First-principles data

| Formula | Symmetry | System | Functional | Result | experimental value |
|---|---|---|---|---|---|
| wurtzite BAs | P63mc | -4.5% uniaxial strain along [0001] | CAM-B3LYP | theoretical minimum vertical band gap 5.428 eV | unstrained BAs (zinc blende, F-43m): smallest direct gap = 4.12 eV (300 K, spectroscopic ellipsometry) |
| Cu₅Al₃ | Cmmm | same cell size and shape as Ag₅Al₃ | LDA (VWN) | D(E) averaged from about 0.2 eV below to about 0.2 eV above E_F 0.283 states/eV per atom | - |
| In₂Ga₅P₃Bi₄ | R3m | - | DFT-r2SCAN | E_f -0.13 eV per atom | - |
| La₂Cu₂Sn | Immm | - | PET-OMat-S (machine-learned potential) | Hill shear modulus 14.94 GPa; E_VRH 41.25 GPa; Poisson's ratio (Hill) 0.381; polycrystalline P-wave velocity 3.263 km s⁻¹; polycrystalline transverse sound velocity 1.432 km s⁻¹; Debye temperature from elastic constants 167.2 K | - |